According to mBJ, WMoS2Se2 in Cm, No. 8 (uniaxially strained by +3.6% along [001], zero transverse strain) has a theoretical minimum direct band gap of 1.418 eV. As measured, WMoS2Se2 (alloy, P63/mmc) has an optical gap of 1.74 eV (nanostructure, UV-Vis absorbance). According to HSE06@PBE, Al3SbAs2 in P3m1, No. 156 has a theoretical minimum direct band gap of 1.238 eV.